## IrAg (Cmmm)
revPBE results
DOS near EF (about ±0.2 eV): 1.026 states/eV per atom
mean carrier speed at the Fermi energy: 3.912 10⁵ m/s

## rock-salt ScAs
PBEsol results
mass per unit volume: 5.021 g/cm^3
mean NN distance: 2.706 angstrom
a: 5.413 angstrom
mean bond length between the As site and its 6 nearest neighbours: 2.706 angstrom
measured: a = 5.49 Å (rock-salt)

## tetragonal PbSrTi₂O₆ (P4mm)
PBEsol results
lowest optical-branch frequency at the BZ center (negative for an imaginary mode): -67.83 cm^-1

## monoclinic BiSbSe₃ (C2)
HSE06 results
theoretical smallest valence-to-conduction band gap at the same k-point: 1.246 eV

## hexagonal BaAgAs (P6₃/mmc)
PBE+D3(BJ) results
volume per atom: 27.2 Å³ per atom
measured: volume = 27.32 Å³/atom (diffraction)

## AlB2As3 (P-6m2)
optB88-vdW results
enthalpy of formation: 0.23 eV/atom

## rhombohedral TaWCN (R3m), -1.5% uniaxial strain along [0001]
PET-MAD-S 1.6 (machine-learned potential) results
volume per atom: 10.7 Å³ per atom

## orthorhombic TlNbO₃ (Pbcm)
PBEsol results
remark: doubtful
hole conductivity effective mass (directional harmonic mean): 1.485 m_0

## trigonal Au₉In₂Sn (P3̄m1)
LDA (VWN) results
DOS near EF (about ±0.4 eV): 0.338 states/eV per atom

## monoclinic GeSi₂N₄ (Pm), +1.6% uniaxial strain along [100]
GFN1-xTB (tight binding) results
volume per atom: 11.9 Å³ per atom

## trigonal Ga₂TeSe (P3m1), at 2 GPa
PBE+D3(BJ) results
ΔV/V: -5.607 %

## TiNbGe2 (Cmmm), -0.5% biaxial strain in the (001) plane
PBE results
volume per atom: 16.6 Å³ per atom

## rhombohedral MnHfO₃ (R3c), -0.75% biaxial strain in the (0001) plane
PBE results
theoretical smallest valence-to-conduction band gap at the same k-point: 2.213 eV

## rhombohedral Li₄AgF₅ (R3̄m), +3% biaxial strain in the (0001) plane
LDA results
volume per atom: 9.0 Å³ per atom

## TiTaCo6 (P4/mmm), +1.5% biaxial strain in the (100) plane
PBE results
DOS near EF (about ±0.2 eV): 1.093 states/eV per atom
spin polarization near EF: -66.95 %
maximum local spin moment: 1.085 μ_B
elastic strain energy: 3.527 meV/atom
avg. in-plane stress (+ = tension): 3.513 GPa

## trigonal Li₃LaBi₂ (P3̄m1)
r²SCAN+D3(BJ)-ATM results
lowest optical-branch frequency at the BZ center (negative for an imaginary mode): 64.82 cm^-1

## orthorhombic HfSnSe₄ (Imma)
PET-OMAD-S (machine-learned potential) results
remark: without LO-TO splitting
ω_max(Γ): 223 cm^-1

## rhombohedral Al₂NP (R3m), -0.5% uniaxial strain along [1-100]
r2SCAN results
remark: without LO-TO splitting
ω_max(Γ): 662 cm^-1

## rhombohedral CoAg (R3̄m), no spin
WC results
energy relative to the ferromagnetically initialized state: 330.1 meV per Co atom

## Ge13Sn3 (Cm)
PBEsol results
enthalpy of formation: 0.05 eV/atom

## rhombohedral Sn₂SeTe (R3̄m)
optB88-vdW results
volume per atom: 30.2 Å³ per atom

## monoclinic Hf₄PtMg (C2/m)
SevenNet-l3i5 (machine-learned potential) results
lowest optical-branch frequency at the BZ center (negative for an imaginary mode): 39.02 cm^-1

## Ga3Te2S (I4/mmm), at 3 GPa
LDA results
DOS near EF (about ±0.2 eV): 0.418 states/eV per atom

## monoclinic Ge₄SSe₃ (Pm), -0.75% uniaxial strain along [010]
rev-vdW-DF2 results
elastic strain energy: 0.214 meV/atom
σ (uniaxial, tension positive): -0.418 GPa